Computed values

1. CdZn3S3Te (Cm, no. 8): DFT (PBEsol) VRH shear modulus G 24.29 GPa, Young's modulus E in the Hill approximation 64.36 GPa, Poisson's ratio (Voigt–Reuss–Hill average) 0.325, polycrystalline longitudinal sound velocity 4.370 km/s, transverse sound velocity v_t of the polycrystalline aggregate 2.225 km/s
2. LaTaO4 (I41/amd), on the lattice of LaVO4: hybrid DFT (HSE06) (remark: without LO-TO splitting) ω_max(Γ) 977 cm-1 [measured: unstrained LaTaO4 (P21/c): highest zone-centre phonon 832 cm⁻¹ (polycrystal, 97.5% dense, infrared reflectivity fit)]
3. Zr2Co2Ag (C2/m, no. 12): DFT (PBEsol) (remark: doubtful: two programs disagree under PBEsol) largest atomic spin magnetic moment 0.226 μ_B
4. Mn2CoSn (F-43m, no. 216): WC (remark: doubtful: the run may have ended in a false, metastable or unconverged electronic or spin state) net magnetic moment μ 1.90 μB/atom [measured: saturation moment per atom 0.745 μB (polycrystal, 5 K, SQUID)]
5. Ba3Ca3SeS5 (Cm, no. 8): DFT (r2SCAN) (remark: doubtful) electron effective mass 0.43 m₀
6. Hf3ZrCN3 (P3m1, no. 156): PET-OMat-S (machine-learned potential) VRH shear modulus G 142.5 GPa, Young's modulus E in the Hill approximation 355.2 GPa, elastic stiffness c11 448.9 GPa, elastic stiffness c12 143.3 GPa, elastic stiffness c13 100.7 GPa, elastic stiffness c33 510.5 GPa
7. ZrAgGa2 (P4/mmm, no. 123): DFT (PBEsol) (remark: without LO-TO splitting) ω_max(Γ) 224 cm-1
8. Sn2S3Se (Ima2), -3% biaxial strain in the (001) plane: DFT (PBEsol) E_strain 12.18 meV atom⁻¹, half-trace of the in-plane stress tensor (compression negative) -2.801 GPa
9. chalcopyrite ZnSnN2 (I-42d), -1% biaxial strain in the (001) plane: hybrid DFT (HSE06) volume per atom 13.4 A^3/atom
10. InAl2PAs2 (I-4m2, no. 119), -1% strain applied along the [110] axis: DFT (r2SCAN) volume per atom 23.6 A^3/atom
11. Co5Pd (P-3m1, no. 164), at a pressure of 5 GPa: DFT (r2SCAN) (remark: without LO-TO splitting) ω_max(Γ) 291 cm-1
12. Mg4STe3 (P3m1): DFT (r2SCAN) density 3.453 g/cm3, mean nearest-neighbour distance 2.658 Å, length of lattice vector a 4.439 Å, c 14.44 Å, avg. NN distance at the Mg site (4 neighbors) 2.719 Å
13. Cd2Mg2S3Se (Pmm2, no. 25), at a pressure of 3 GPa: sX-LDA calculated min. direct gap 2.500 eV
14. InGaAl2B2Sb6 (Cm, no. 8): hybrid DFT (HSE06) average DOS within approximately ±0.4 eV of the Fermi level 0.042 states/eV per atom, alloy formation enthalpy from the P3m1 parent compounds InAlBSb3 and GaAlBSb3 4.372 meV atom⁻¹
15. SrAlF6 (Fm-3m, no. 225), biaxially strained by +3.6% in the (001) plane: PET-MAD-S 1.6 (machine-learned potential) volume per atom 19.7 A^3/atom
16. Cs2PdH2 (I4/mmm, no. 139): DFT (LDA) volume per atom 23.7 A^3/atom